Computed values

Q: What does LDA give for ordered PbZr0.5Ti0.5O3 (P4/mmm)?
A: The theoretical direct gap Eg,dir is 1.558 eV.

Task: estimate the GW (G0W0@PBE) result for InGa2N3 (indium gallium nitride) (I-4m2) ((001)-plane biaxial strain: +1%).
Answer: theoretical direct gap Eg,dir 1.373 eV

When Mg0.5Zn0.5O (alloy, P63mc) is measured, the band gap is 4.5 eV (film).
Task: estimate the HSE06@PBE result for ordered Mg0.5Zn0.5O (P3m1) ((10-10)-plane biaxial strain: +1%).
Answer: theoretical direct gap Eg,dir 3.382 eV

In experiments on Sb4S3Se3 (alloy, Pnma), the band gap is 1.33 eV (nanostructure, optical absorption).
Q: What does HSE06 give for Sb4S3Se3 (P21/m) (-0.5% biaxial strain in the (001) plane)?
A: The theoretical direct gap Eg,dir is 1.551 eV.

Q: What does r2SCAN give for Sc2GeSb2Se7 (P-3m1)?
A: The theoretical direct gap Eg,dir is 0.576 eV.

Experimentally, PbS0.5Se0.5 (alloy, Fm-3m) has a band gap of 0.33 eV (300 K).
Q: What does HSE06 give for ordered PbS0.5Se0.5 (Pmm2) (remark: doubtful: the step to a band edge, which was taken from another method's bands, may not hold here)?
A: The theoretical direct gap Eg,dir is 0.987 eV.

Q: What does r2SCAN give for ordered Sc0.125Ga0.375Al0.5N (Cm)?
A: The theoretical direct gap Eg,dir is 3.617 eV.

Q: What does GW (G0W0@PBEsol) give for HgMg3S4 (P3m1)?
A: The theoretical direct gap Eg,dir is 2.042 eV.

In the lab, Rb2PdC2 (P-3m1) shows a smallest direct gap of 2.77 eV (powder, diffuse reflectance).
Q: What does GW (G0W0@PBE) give for Rb2PdC2 (rubidium palladium carbide) (P-3m1)?
A: The theoretical direct gap Eg,dir is 2.186 eV.

Task: estimate the rev-vdW-DF2 result for Sc2SeTe2 (R-3m) (remark: doubtful: the gap is so narrow that the bands may be crossed or inverted).
Answer: theoretical direct gap Eg,dir 0.887 eV

Q: What does PBE0 give for spinel CdIn2O4?
A: The theoretical direct gap Eg,dir is 3.159 eV.

Q: What does HSE06@PBE give for 1T-HfS2 (+1.6% biaxial (0001) strain at constant perpendicular cell length)?
A: The theoretical direct gap Eg,dir is 2.865 eV.

Q: What does B3LYP give for Sc3AlN4 (P-43m) (+1.5% uniaxial strain along [110], other dimensions held)?
A: The theoretical direct gap Eg,dir is 4.050 eV.

Q: What does PBE give for CdZn5O6 (Cm)?
A: The theoretical direct gap Eg,dir is 0.430 eV.

Q: What does HSEsol give for MgAl2HfO6 (magnesium aluminum hafnium oxide) (R32)?
A: The theoretical direct gap Eg,dir is 5.359 eV.

In the lab, unstrained BaTiO3 (Pm-3m) shows a band gap of 3.41 eV (thermal gap from high-temperature equilibrium conductivity (above 600 C), conductivity minimum vs PO2).
Q: What does GW (G0W0@PBEsol) give for cubic BaTiO3 (Pm-3m) ((111)-plane biaxial strain: -2%)?
A: The theoretical direct gap Eg,dir is 3.187 eV.

Task: estimate the GW (G0W0@PBE) result for ordered Sc0.5In0.5N (P3m1).
Answer: theoretical direct gap Eg,dir 2.020 eV

Task: estimate the PBEsol result for ordered Ge0.25Si0.75O2 (C2/m) ((001)-plane biaxial strain: +1.6%).
Answer: theoretical direct gap Eg,dir 3.430 eV

Q: What does GW (G0W0@PBEsol) give for BAlN2 (C2)?
A: The theoretical direct gap Eg,dir is 4.028 eV.

Q: What does PBE+D3 give for ordered CdS0.5Te0.5 (P3m1) (remark: doubtful: the gap is so narrow that the bands may be crossed or inverted)?
A: The theoretical direct gap Eg,dir is 0.038 eV.

Task: estimate the PBEsol result for ScIn2GaN4 (Cm) (-1.5% biaxial strain in the (001) plane).
Answer: theoretical direct gap Eg,dir 0.988 eV

Task: estimate the PBE0 result for RbGeBrI2 (Cm) (under uniaxial strain of +3.6% in the [001] direction).
Answer: theoretical direct gap Eg,dir 2.262 eV

Task: estimate the HSE06@PBE result for GeSiN2O (Cm) (uniaxially strained by +3% along [010], zero transverse strain).
Answer: theoretical direct gap Eg,dir 4.493 eV

Task: estimate the optB88-vdW result for Pb2ZrSnO6 (lead zirconium tin oxide) (I4/m).
Answer: theoretical direct gap Eg,dir 2.521 eV

Task: estimate the PBE result for CsReS4 (cesium rhenium sulfide) (I4_1/amd).
Answer: theoretical direct gap Eg,dir 1.240 eV

As measured, unstrained AlN (P63mc) has a band gap of 6.1 eV.
Q: What does HSE06 give for 2H-AlN ((10-10)-plane biaxial strain: +0.8%)?
A: The theoretical direct gap Eg,dir is 5.481 eV.

In experiments on unstrained ZnS (sphalerite, F-43m), the band gap is 3.54 eV (298 K).
Task: estimate the WC result for cubic ZnS (under uniaxial strain of +1% in the [111] direction).
Answer: theoretical direct gap Eg,dir 1.970 eV

Q: What does PBE give for ordered Ba0.875Ca0.125HfO3 (Pm-3m)?
A: The theoretical direct gap Eg,dir is 3.681 eV.

Task: estimate the HSE06@PBE result for a nanosheet of GeBi2Te4.
Answer: theoretical direct gap Eg,dir 1.512 eV

In experiments on unstrained LaZrNO2 (Pnma), the band gap is 2.8 eV.
Task: estimate the r2SCAN result for LaZrNO2 (I2_12_12_1) (fixed LaTiNO2 cell).
Answer: theoretical direct gap Eg,dir 3.029 eV

As measured, YTaO4 (C2/c) has a band gap of 5.0 eV (transmittance).
Q: What does HSE06 give for YTaO4 (yttrium tantalum oxide) (P-4m2)?
A: The theoretical direct gap Eg,dir is 4.192 eV.

Measurements on AlSb (F-43m) find a smallest direct gap of 2.22 eV.
Task: estimate the PBEsol+D3 result for wurtzite AlSb (P6_3mc).
Answer: theoretical direct gap Eg,dir 1.063 eV